First-principles data

formula, space group, case, method, remark, result, measured
MoReTe4, -, two-dimensional structure, RPBE, -, calculated band gap 0.0 eV, -
tetragonal FeCoNi, "I4mm, #107", -, EAM (force field), -, bulk modulus B 155 GPa, "FeCoNi (alloy, Fm-3m): bulk modulus 177 GPa (from single-crystal sound velocities)"
tetragonal GeSi5N8, "I-4, #82", -0.75% uniaxial strain along [110], GFN1-xTB (tight binding), -, strain energy E_s 0.522 meV atom⁻¹; tension-positive uniaxial stress -2.082 GPa, -
orthorhombic TiRuNi2Si8, "Cmmm, #65", at 8 GPa, GGA-PBEsol, -, mean density of states in a window of roughly ±0.4 eV centred on E_F 0.297 states/eV per atom, -
hexagonal La2NF2Br, "P-6m2, #187", -, GGA-PBEsol, -, calculated lowest direct band-gap energy E_dir 1.480 eV, -
hexagonal Nb2Al3C4, "P63/mmc, #194", -, SevenNet-l3i5 (machine-learned potential), -, lowest ω_opt(Γ) (< 0 if imaginary) 51.16 cm⁻¹, -
monoclinic Ga4Al4N7As, "Pm, #6", -0.8% uniaxial strain along [100], PET-OMat-S (machine-learned potential), -, mean atomic volume 12 Å^3/atom, -
cubic Sr2HfGeO6, "Fm-3m, #225", -, r²SCAN, -, enthalpy of formation -3.1 eV/atom, -
Ge3HfSn2O9, P4mm, -, r²SCAN, -, calculated band gap 1.8 eV, -
monoclinic TaPtS4, "P2/m, #10", -, PBE+D3(BJ), -, volumetric mass density 7.311 g cm⁻³; mean distance to the closest neighbouring atom 2.425 angstrom; cell length a 5.489 angstrom; b lattice parameter 3.496 angstrom; c 5.970 angstrom; lattice angle β of the conventional cell 90.52 deg, -
trigonal HfTaN2, "P-3m1, #164", -, GGA-PBEsol, -, cell length a 2.980 angstrom; c 5.801 angstrom; volumetric mass density 14.42 g cm⁻³; mean distance to the closest neighbouring atom 2.237 angstrom, -
tetragonal Cd2Ta3, "P4/mbm, #127", -, GGA-PBEsol, -, enthalpy of formation 0.7 eV/atom, -
monoclinic W3MoGeSi7, "Cm, #8", +1.2% biaxial strain in the (001) plane, GGA-PBEsol, -, mean atomic volume 14 Å^3/atom, -
B2 ScCd, Pm-3m, -, PET-OMat-S (machine-learned potential), without LO-TO splitting, ω_max(Γ) 166 cm⁻¹, -
monoclinic HfGe2Si3N8, "Cm, #8", +2.4% uniaxial strain along [001], GGA-PBEsol, -, mean atomic volume 10 Å^3/atom, -
monoclinic Hf2CN, "Cm, #8", -, DFT-LDA, doubtful: it includes the strain energy of another functional's geometry, enthalpy of formation -1.6 eV/atom, -